{"compound": "As4S3", "space_group": "P213", "method": "r²SCAN+rVV10", "ρ [g cm⁻³]": 3.36, "signed distance to the hull of all other phases (positive above) [meV atom⁻¹]": 32, "E_coh per atom [eV/atom]": 3.18, "measured": "As4S3 (dimorphite I, Pnma): density 3.51 g/cm³"}
{"compound": "InGa3N4", "space_group": "I-42m", "system": "temperature: 300", "method": "Boltzmann equation in PET-MAD, on a structure that the potential relaxed and DFT didn't", "orientationally averaged κ_ph at T = 300 K from the BTE with MLIP force constants [W m-1 K-1]": 78.79, "lattice thermal conductivity along the most conductive direction at 300 K from the Boltzmann transport equation with a machine-learned potential [W m-1 K-1]": 80.92, "MLIP-BTE phonon thermal conductivity at 300 K, minimised over all directions [W m-1 K-1]": 74.52, "MLIP-based Boltzmann-transport lattice thermal conductivity anisotropy (highest/lowest direction) at 300 K": 1.09, "isotropic average of κ_l at 300 K in the absence of isotopic disorder (MLFF-based Boltzmann transport calculation) [W m-1 K-1]": 87.40, "MLIP-predicted mean relative line width of the phonon modes at 300 K from the Peierls-Boltzmann equation [%]": 0.22, "measured": "In0.25Ga0.75N (alloy, P63mc): thermal conductivity 2.8 W/(m K) (film, 608 nm, 295 K, time-domain thermoreflectance)"}
{"compound": "lead tin sulfide (PbSnS₂)", "space_group": "Pmc2₁, No. 26", "method": "DD-RSH-CAM with spin-orbit coupling", "calculated smallest vertical gap relative to the band gap E_g, both from DD-RSH-CAM [eV]": 0.36}
{"compound": "AuBSe₂", "space_group": "Pna2₁, No. 33", "method": "hybrid DFT (HSE06)", "static k value": 9.9}
{"compound": "indium vanadium oxide (InV₃O₈)", "space_group": "P1, No. 1", "method": "r²SCAN+U", "compression modulus [GPa]": 139}
{"compound": "Sr3UO6", "space_group": "R-3", "system": "temperature: 300", "method": "Boltzmann equation in PET-OMat, on a structure that the potential relaxed and DFT didn't", "orientationally averaged κ_ph at T = 300 K from the BTE with MLIP force constants [W m-1 K-1]": 4.76, "lattice thermal conductivity along the most conductive direction at 300 K from the Boltzmann transport equation with a machine-learned potential [W m-1 K-1]": 4.93, "MLIP-BTE phonon thermal conductivity at 300 K, minimised over all directions [W m-1 K-1]": 4.43, "MLIP-based Boltzmann-transport lattice thermal conductivity anisotropy (highest/lowest direction) at 300 K": 1.11, "isotropic average of κ_l at 300 K in the absence of isotopic disorder (MLFF-based Boltzmann transport calculation) [W m-1 K-1]": 4.77, "MLIP-predicted mean relative line width of the phonon modes at 300 K from the Peierls-Boltzmann equation [%]": 2.54}
{"compound": "Rb₃Ca₂Mo₂O₈(AsO₄)", "space_group": "C2/c, No. 15", "system": "temperature: 300, mass of: Rb, mass: 144.0", "method": "Boltzmann equation in the hybrid HSE06, with Rb's mass set to 144", "average lattice thermal conductivity at 300 K from the Boltzmann transport equation (HSE06, mass of one element changed) [W m-1 K-1]": 0.73, "largest principal value of the HSE06 BTE lattice thermal conductivity tensor at 300 K after mass substitution on one element [W m-1 K-1]": 0.90, "smallest principal value of the HSE06 BTE lattice thermal conductivity tensor at 300 K with the mass of one element artificially altered [W m-1 K-1]": 0.58, "ratio of maximum to minimum directional lattice thermal conductivity at 300 K from the Boltzmann transport equation with HSE06 and a modified atomic mass for one element": 1.56, "average isotopically pure lattice thermal conductivity at 300 K (BTE, HSE06, atomic mass of one element changed) [W m-1 K-1]": 0.73, "mean relative phonon linewidth at 300 K (BTE, HSE06, one element's mass changed) [%]": 4.92}
{"compound": "copper telluride (CuTe₅)", "space_group": "P3̄m1, No. 164", "method": "rev-vdW-DF2", "ρ [g cm⁻³]": 7.03, "signed distance to the hull of all other phases (positive above) [meV atom⁻¹]": 43, "DOS at the Fermi level [per eV per atom]": 0.56}
{"compound": "iridium boride (Ir₃B₂)", "space_group": "R3̄c, No. 167", "method": "DFT (r2SCAN)", "calculated energy band gap [eV]": 0.00}
{"compound": "lead manganese tantalum oxide (PbMnTaO₅)", "space_group": "Pbam, No. 55", "method": "DFT (r2SCAN)", "largest atom-resolved magnetic moment [μ_B]": 3.20, "saturation magnetic polarisation J_s [T]": 0.00, "min(E_non-FM) − E_FM [meV per magnetic atom]": -35}
{"compound": "lithium copper vanadium sulfide (Li₂CuVS₄)", "space_group": "P4̄2m, No. 111", "method": "DFT (r2SCAN)", "cell volume per atom [Å3/atom]": 23.6}
{"compound": "yttrium nitride (Y₃N₂)", "space_group": "R3̄m, No. 166", "method": "r²SCAN+rVV10", "ρ [g cm⁻³]": 5.34, "signed distance to the hull of all other phases (positive above) [meV atom⁻¹]": 32, "E_coh per atom [eV/atom]": 6.12, "DOS at the Fermi level [per eV per atom]": 0.39}
{"compound": "Al2Mo3O12", "space_group": "Pbcn", "method": "DFT (r2SCAN)", "ρ [g cm⁻³]": 3.42, "signed distance to the hull of all other phases (positive above) [meV atom⁻¹]": -28, "E_coh per atom [eV/atom]": 5.88}
{"compound": "Ba₆PtGeBi", "space_group": "P6̄, No. 174", "method": "DFT (r2SCAN)", "ρ [g cm⁻³]": 6.07, "E_coh per atom [eV/atom]": 3.34, "DOS at the Fermi level [per eV per atom]": 0.752}
{"compound": "TlSbTe₂", "space_group": "R3̄m, No. 166", "method": "hybrid DFT (HSE06)", "calculated energy band gap [eV]": 0.33}
{"compound": "Li4ZrGa6Al9", "space_group": "R-3m", "method": "r²SCAN, for the best-conducting or the mean polarisation", "energy of the lowest-lying plasmon mode for the most conducting or the mean polarization [eV]": 14.82}
{"compound": "copper nickel vanadium oxide (CuNiV₂O₇)", "space_group": "P2₁/c, No. 14", "method": "DFT (r2SCAN)", "magnetic moment per atom [μB per atom]": 0.00}
{"compound": "Ba2MgCd3As4", "space_group": "P-4m2", "system": "carriers: both", "method": "HSE06 with spin-orbit coupling where it matters, over all directions", "effective mass of electrons [m_0]": 0.32}
{"compound": "barium strontium molybdenum nitride (BaSr₄MoN₄)", "space_group": "P4/nbm, No. 125", "method": "DFT (r2SCAN)", "formation energy from the elements [eV/atom]": -0.83}
{"compound": "bismuth tantalum telluride (Bi₂Ta₃Te₅)", "space_group": "I4̄3m, No. 217", "system": "(110)-oriented surface", "method": "r²SCAN+rVV10", "remark": "may be polar", "γ_surf [J m-2]": 0.94}
{"compound": "mercury cadmium telluride (HgCd₃Te₄)", "space_group": "P4̄3m, No. 215", "method": "MPB, on r²SCAN+rVV10 with the gap of HSE06", "shortest anomalous-dispersion wavelength λ_min of a waveguide [nm]": 1389}
{"compound": "strontium nickel oxide (Sr₆Ni₅O₁₅)", "space_group": "P321, No. 150", "method": "r²SCAN+U", "cell volume per atom [Å3/atom]": 12.3}
{"compound": "strontium boride (SrB₆)", "space_group": "Pm3̄m, No. 221", "method": "DFT (r2SCAN)", "compression modulus [GPa]": 153}
{"compound": "orthorhombic ZnSnN₂(100) surface", "space_group": "Pna2₁, No. 33", "method": "DFT (r2SCAN)", "γ_surf [J m-2]": 1.65}